Simulation summary

Calculations on Ir(110)-(1×2), with missing rows with r²SCAN+rVV10 yield a work function of 5.3 eV.

Calculations on a (311)-oriented surface of Al2 Pt1 (#225) (outer planes as cut: Al/Al/Pt/Al at depths of 0.0/0.9/1.3/1.8 Å) with r²SCAN+rVV10//rev-vdW-DF2 (remark: not checked against measurements) yield a work function of 4.2 eV.

With r²SCAN+rVV10//rev-vdW-DF2, we obtain for the (102) surface of IrSi (Pnma) (outer planes as cut: Si/Ir/Si/Si at depths of 0.0/0.3/0.4/0.7 Å, axes: 5.6 × 3.3 × 6.3 Å) (remark: not checked against measurements) a work function of 4.9 eV. In the lab, IrSi (Pnma) shows a work function of 5.08 eV (photoemission in UHV).

Calculations on a (101̄0)-oriented surface of Nb1 Si2 (#181) (outer planes as cut: Si2/Si/Nb2/Si at depths of 0.0/0.7/1.4/2.2 Å) with RPBE//rev-vdW-DF2 (remark: not checked against measurements) yield a work function of 4.3 eV. Experimentally, Nb1 Si2 (P6222) has a work function of 4.18 eV (298 K).

Calculations on the (210) surface of NiAl (Pm-3m) (outer planes as cut: Ni/Al/Ni/Al at depths of 0.0/0.6/1.3/1.9 Å) with RPBE//rev-vdW-DF2 (remark: not checked against measurements) yield a work function of 4.4 eV. Experimentally, NiAl (CsCl structure (B2), Pm-3m) has a work function of 4.81 eV ((110) face, photoemission low-energy cutoff).

With optB88-vdW//rev-vdW-DF2, we obtain for the (310) surface of CuAl2 (I4/mcm) (outer planes as cut: Al/Al/Cu2/Al at depths of 0.0/0.1/0.4/0.6 Å, axes: 6.0 × 6.0 × 4.9 Å) (remark: not checked against measurements) a work function of 4.6 eV.

With RPBE, we obtain for sulfur adsorbed on Cu(100) at a coverage of 0.25 monolayer (remark: the added element's arrangement is assumed) a work function of 5.1 eV.

With RPBE, we obtain for TiN(111), with a full layer of NH in the places of the next N (remark: an idealized termination) a work function of 2.5 eV.

With PBEsol, we obtain for the (2 1̄ 1)-oriented surface of Al1 Ru1 (#221) (unreconstructed, vicinal to Al-ended (100), second lowest-energy edge termination in PBEsol at midway chemical potentials, whose least coordinated atom is Al with 4 neighbours, with 1 more Al atom per period than the crystal and its terraces would have) (remark: not checked against measurements) a work function of 4.1 eV.

Calculations on a (010)-oriented surface of Rh1 Si1 (#62) (axes: 5.6 × 3.1 × 6.4 Å) with r²SCAN+rVV10//rev-vdW-DF2 (remark: not checked against measurements) yield a work function of 4.9 eV.

Calculations on the (100) surface of Mo (Im-3m) (15.8 Å slab, cut between atomic planes 1.58 Å apart, reconstructed in a cell of 4.46 × 4.46 Å) with r2SCAN (remark: r2SCAN probably overstates the clean faces' magnetism) yield a work function of 4.0 eV. In the lab, it shows a work function of 4.4 eV (bcc, single crystal, (100) face, thermionic emission).

With rev-vdW-DF2, we obtain for a (213)-oriented surface of Al3 Nb1 (#139) (outer planes as cut: Al/Nb/Al/Al at depths of 0.0/0.4/0.7/1.1 Å, axes: 3.8 × 3.8 × 8.6 Å) (remark: not checked against measurements) a work function of 4.4 eV.

With r2SCAN, we obtain for brittle cleavage along a (111) sheet of Pd solutes occupying Al lattice sites in Al (#225) (palladium sheet concentration 3.63/nm², equivalent to 1 in every 4 primitive planar cells, neutral supercell, split at an interlayer distance of 2.30 Å and then relaxed, Pd on the exposed face) a work function (of the face with Pd) of 4.2 eV.

With r²SCAN+rVV10//rev-vdW-DF2, we obtain for a (001)-oriented surface of Ni2 Si1 (#62) (outer planes as cut: Ni/Si/Ni/Ni at depths of 0.0/0.6/1.0/1.9 Å, axes: 5.0 × 3.7 × 7.0 Å) (remark: not checked against measurements) a work function of 4.8 eV. When Ni2 Si1 (Pnma) is measured, the work function is 4.94 eV.

With RPBE//rev-vdW-DF2, we obtain for a (101̄2)-oriented surface of Si2 Ta1 (#181) (outer planes as cut: Si/Si2/Si/TaSi at depths of 0.0/0.5/0.9/1.3 Å) (remark: not checked against measurements) a work function of 4.8 eV. Experimentally, Si2 Ta1 (P6222) has a work function of 4.71 eV (298 K).

With rev-vdW-DF2, we obtain for a (111)-oriented surface of Ni1 Si2 (#225) (outer planes as cut: Si/Ni/Si/Si at depths of 0.0/0.8/1.6/3.1 Å) (remark: not checked against measurements) a work function of 4.8 eV. Experiment gives Ni1 Si2 (Fm-3m) a work function of 5.03 eV.

With LDA on rescaled PBEsol geometries, we obtain for the (20-23) surface of Ru (P63/mmc) (unreconstructed, terrace ending in a close pair of planes, vicinal to (10-11), second lowest-energy edge termination in PBEsol, whose least coordinated atom is Ru with 7 neighbours) (remark: not checked against measurements) a work function of 5.1 eV. When Ru (hcp, P63/mmc) is measured, the work function is 4.71 eV (298 K).

Calculations on Sn-alloyed W(110), with a top-layer Sn fraction of 0.25 with r²SCAN+rVV10 (remark: the added element's arrangement is assumed) yield a work function of 4.5 eV.

With RPBE//rev-vdW-DF2, we obtain for a (110)-oriented surface of Al1 Pd1 (#198) (outer planes as cut: AlPd/Al/Al/AlPd at depths of 0.0/0.7/1.1/1.7 Å) (remark: not checked against measurements) a work function of 4.4 eV.

Calculations on a (201)-oriented surface of Si1 Ti1 (#62) (outer planes as cut: Si/TiSi/Ti/Ti at depths of 0.0/0.6/1.2/1.3 Å, axes: 6.5 × 3.6 × 5.0 Å) with rev-vdW-DF2 (remark: not checked against measurements) yield a work function of 4.5 eV.

With r²SCAN+rVV10, we obtain for Zr-alloyed Ta(110), with a top-layer Zr fraction of 0.25 (remark: the slab's magnetism may be an artefact; the added element's arrangement is assumed) a work function of 4.7 eV.

Calculations on a (001)-oriented surface of Al3 V1 (#139) (outer planes as cut: Al2/AlV/Al2/AlV at depths of 0.0/2.1/4.1/6.2 Å, axes: 3.8 × 3.8 × 8.3 Å) with r²SCAN+rVV10//rev-vdW-DF2 (remark: not checked against measurements) yield a work function of 4.3 eV.

With r²SCAN+rVV10//rev-vdW-DF2, we obtain for the (131) surface of ScSi (Cmcm) (outer planes as cut: Sc/Sc/Si2/Sc at depths of 0.0/1.4/1.7/2.1 Å, axes: 4.0 × 9.9 × 3.7 Å) (remark: not checked against measurements) a work function of 2.9 eV.

Calculations on a (101̄1)-oriented surface of Al3 Ni2 (#164) (outer planes as cut: Al/Al2/Ni/Ni at depths of 0.0/0.1/1.4/1.5 Å, axes: 4.0 × 4.0 × 4.9 Å) with RPBE//rev-vdW-DF2 (remark: not checked against measurements) yield a work function of 3.6 eV.